{"compound": "LiOH", "space_group": "P4/nmm", "system": "(001) in-plane biaxial strain of -1%", "method": "PBE+D3(BJ)", "perpendicular strain ε⊥ along the (001) normal [%]": 1.064}
{"compound": "ruthenium cobalt nickel silicide (Ru2Co2NiSi10)", "space_group": "R3m", "system": "+1.5% strain applied along the [0001] axis", "method": "SevenNet-0 (machine-learned potential)", "mean atomic volume [A^3/atom]": 14}
{"compound": "MoWS3Te", "space_group": "P3m1", "system": "[1-100]–[0001] shear strain: +1.5%", "method": "DFT-LDA", "hole effective mass (harmonic mean over directions) [m_e]": 0.825}
{"compound": "indium selenide (In6Se7)", "space_group": "P2_1/m", "system": "+2.4% (001) biaxial strain, out-of-plane dimension fixed", "method": "r²SCAN", "E(ε) − E(0) [meV/atom]": 8.864, "direction-averaged in-plane stress σip (positive for tension) [GPa]": 2.161}
{"compound": "MnFeBr4", "system": "sheet", "method": "GGA-PBE", "total DOS at the Fermi energy [states/eV per atom]": 0.769, "spin polarisation near the Fermi level [%]": -100, "maximum spin magnetic moment on a single atom [μ_B]": 4.385}
{"compound": "PtZn4SeTe4", "space_group": "P4mm", "method": "PW91", "mean atomic volume [A^3/atom]": 24}
{"compound": "Rb2MnTe2", "space_group": "Ibam", "expt.": "volume 39.08 Å³/atom (diffraction)", "method": "GGA-PBEsol", "mean atomic volume [A^3/atom]": 38}
{"compound": "lithium scandium gallium sulfide (Li3ScGa2S6)", "system": "2D slab", "method": "GGA-PBE", "remark": "doubtful: it includes the strain energy of another functional's geometry", "formation energy from the elements [eV/atom]": -1.0}
{"compound": "nickel indium antimonide (Ni2InSb)", "space_group": "Pmn2_1", "system": "-1.5% strain applied along the [001] axis", "method": "DFT-LDA", "mean atomic volume [A^3/atom]": 16}
{"compound": "GeSnO3", "space_group": "Amm2", "method": "PBE0@PBE", "computed band gap [eV]": 2.7}
{"compound": "wurtzite MgSe", "space_group": "P63mc", "method": "MACE-MPA-0 (machine-learned potential)", "remark": "without LO-TO splitting", "highest Γ-point phonon frequency [1/cm]": 262}
{"compound": "Mo2S3Se", "space_group": "P3m1", "system": "+3.6% uniaxial strain along [1-100]", "method": "GFN1-xTB (tight binding)", "remark": "doubtful: it relaxed to a cell whose proportions differ from the given one's by over 8%", "mean atomic volume [A^3/atom]": 19}
{"compound": "TaRu3", "space_group": "Pm-3m", "method": "PET-OMat-S (machine-learned potential)", "mean atomic volume [A^3/atom]": 15}
{"compound": "strontium calcium oxide (SrCaO2)", "space_group": "P-6m2", "method": "WC", "hole effective mass (harmonic mean over directions) [m_e]": 0.798}
{"compound": "Nb-In-Sn compound Nb6InSn", "space_group": "Pm-3", "method": "PET-OMat-S (machine-learned potential)", "mean atomic volume [A^3/atom]": 19}
{"compound": "InGaAl2N4", "space_group": "I-4", "system": "-1.2% uniaxial strain along [100]", "method": "DFT-LDA", "remark": "without LO-TO splitting", "highest Γ-point phonon frequency [1/cm]": 724}
{"compound": "In2GaAl3N6", "space_group": "Cm", "system": "+1.6% uniaxial strain along [010], other dimensions held", "method": "MACE-MPA-0 (machine-learned potential)", "E(ε) − E(0) [meV/atom]": 2.728, "uniaxial stress (+ tensile, − compressive) [GPa]": 4.306}
{"compound": "Hg4SSe2Te", "space_group": "P3m1", "method": "PBE0", "remark": "doubtful: the k-mesh, or the interpolation on it, may be too coarse", "computed Eg (direct) [eV]": 0.702}
{"compound": "manganese phosphide (Mn4P)", "space_group": "Pm-3m", "method": "PET-OMat-S (machine-learned potential)", "remark": "not the ground state", "formation energy from the elements [eV/atom]": 0.4}
{"compound": "tin platinum selenide (SnPt2Se6)", "system": "2D slab", "method": "GGA-PBEsol", "formation energy from the elements [eV/atom]": -0.4}
{"compound": "InAgPCl", "space_group": "P-6m2", "system": "4 GPa", "method": "GGA-PBE", "unit-cell edge length a [Å]": 4.529, "cell length c [Å]": 5.483, "theoretical density [g/cc]": 4.929, "mean nearest-neighbor separation [Å]": 2.615, "shortest P nearest-neighbour distance [Å]": 2.615, "longest P bond length in the first coordination shell [Å]": 2.741}
{"compound": "copper tantalum sulfide (CuTaS3)", "space_group": "Pnma", "system": "-1.5% strain applied along the [001] axis", "expt.": "unstrained CuTaS3 (Pnma): volume 19.80 Å³/atom (diffraction)", "method": "PET-MAD-S 1.6+D3(BJ) (machine-learned potential)", "mean atomic volume [A^3/atom]": 19}
{"compound": "Hf2SiN4", "space_group": "I-42d", "system": "(001) in-plane biaxial strain of -1.2%", "method": "MACE-MPA-0+D3(BJ) (machine-learned potential)", "mean atomic volume [A^3/atom]": 12}
{"compound": "γ-AlTi", "method": "SCAN", "mean atomic volume [A^3/atom]": 16}